Computed values

## CdMg2O4Zn (space group #115)
mBEEF results
calculated largest spacing between adjacent energy levels near the Fermi level: 2.056 eV
calculated E_LUMO − E_HOMO: 2.056 eV

## AlIn2P3 (space group #6), Si substitutional on Al (site 2 of 2), 1 in 4
HSE06 results
calculated largest spacing between adjacent energy levels near the Fermi level: 1.282 eV
calculated E_LUMO − E_HOMO: 0.000 eV

## CuS3SrY (space group #63)
LDA results
calculated largest spacing between adjacent energy levels near the Fermi level: 1.189 eV
calculated E_LUMO − E_HOMO: 1.189 eV

## B1 InN, vanadium substitutional on In, 1 in 16
HSE06 results
remark: doubtful: the run may have ended in a false, metastable or unconverged electronic or spin state
calculated largest spacing between adjacent energy levels near the Fermi level: 0.615 eV
calculated E_LUMO − E_HOMO: 0.615 eV
measured: undoped InN (phase not stated): band gap 0.7 eV (approximate, revised value)

## calcite CCaO3 (space group #167), B substitutional on C, 1 in 8
HSE06 results
calculated largest spacing between adjacent energy levels near the Fermi level: 5.565 eV
calculated E_LUMO − E_HOMO: 1.516 eV
total magnetic moment per cell: 1 Bohr magnetons
highest spin magnetic moment among all atomic sites: 0.249 Bohr magnetons

## Si5C7 (space group Pm), neutral Si vacancy (site 4 of 5), 24-atom cell
OFR2 results
calculated largest spacing between adjacent energy levels near the Fermi level: 0.962 eV
calculated E_LUMO − E_HOMO: 0.962 eV

## Al3In2PSb4 (space group #44), Ge substitutional on Sb (site 2 of 4), 1 in 20
HSE06 results
calculated largest spacing between adjacent energy levels near the Fermi level: 0.733 eV
calculated E_LUMO − E_HOMO: 0.000 eV

## zinc blende BrLi
GW (G0W0 from r2SCAN) results
calculated largest spacing between adjacent energy levels near the Fermi level: 7.659 eV
calculated E_LUMO − E_HOMO: 7.659 eV
measured: BrLi (NaCl structure, Fm-3m): band gap 7.6 eV

## MnO4Rb (space group #62), Tc substitutional on Mn, 1 in 4
DSH results
calculated largest spacing between adjacent energy levels near the Fermi level: 6.271 eV
calculated E_LUMO − E_HOMO: 6.271 eV

## Cd4SSe2Te (space group #160)
N12-SX results
calculated largest spacing between adjacent energy levels near the Fermi level: 0.863 eV
calculated E_LUMO − E_HOMO: 0.863 eV

## GaInSSe (space group #10), Cd substitutional on In, 1 in 8
HSE06 results
calculated largest spacing between adjacent energy levels near the Fermi level: 1.356 eV
calculated E_LUMO − E_HOMO: 0.000 eV

## tetragonal perovskite O3SnTi (space group #99)
revTPSS results
calculated largest spacing between adjacent energy levels near the Fermi level: 1.035 eV
calculated E_LUMO − E_HOMO: 1.035 eV
measured: O3SnTi (R-3): band gap 1.82 eV (powder, diffuse reflectance)